When Pb3SiS8 (R-3m) (+1.6% biaxial strain in the (0001) plane, other dimensions held) is calculated with LDA, the mean nearest-neighbor separation is 2.462 Å, the shortest Pb nearest-neighbour distance is 2.682 Å and the largest Pb–ligand distance in the first coordination shell is 2.687 Å.
When distrontium rhodate (Sr2RhO4) (I4/mmm) (at 6 GPa) is calculated with r2SCAN, the DOS near E_F (about ±0.2 eV) is 0.292 states/eV per atom, the spin polarization around the Fermi energy is -86.42 % and the maximum site-projected spin moment is 0.702 Bohr magnetons.
We ran r2SCAN on Ge2InBiTe5 (P-3m1) (remark: doubtful: it includes the strain energy of another functional's geometry) and found that its formation energy per atom is -0.17 eV/atom.
When monoclinic indium digermanate (at 5 GPa) is calculated with PET-OMAD-S (machine-learned potential), the volume per atom is 12.6 Å³/atom. When In2Ge2O7 (C2/m) at ambient pressure is measured, the volume is 12.73 Å³/atom (300 K, diffraction).
We ran PBEsol on Mg2SeTe (R3m) and found that its calculated direct band gap is 1.679 eV.
When fluorite hafnium dioxide is calculated with r2SCAN, the electron effective mass is 0.85 m_0.
When WMoSi4 (Cmme) is calculated with PBEsol, the DOS near E_F (about ±0.4 eV) is 0.119 states/eV per atom.
We ran PBEsol on CsCuO2 (Cmcm) (+0.75% biaxial strain in the (001) plane) (remark: doubtful) and found that its mean high-frequency relative permittivity is 3.990 and its orientationally averaged refractive index in the long-wavelength limit is 1.998.
We ran HSE06@PBE on 3R-molybdenum(IV) selenide (R3m) (+2% biaxial strain in the (0001) plane, other dimensions held) and found that its calculated E_g is 1.16 eV. As measured, MoSe2 (R3m) has an optical gap of 1.54 eV (nanostructure, 1 layer, photoluminescence).
When Pb2ZrSnO6 (P4mm) is calculated with PBE, the formation energy per atom is -1.94 eV/atom.
When BaSrNb2O6 (P4/mmm) is calculated with PBEsol, the volume per atom is 13.2 Å³/atom.
We ran rev-vdW-DF2 on BST 50/50 (BaSrTi2O6) (P4/mmm) (at 6 GPa) and found that its electron effective mass is 0.56 m_0.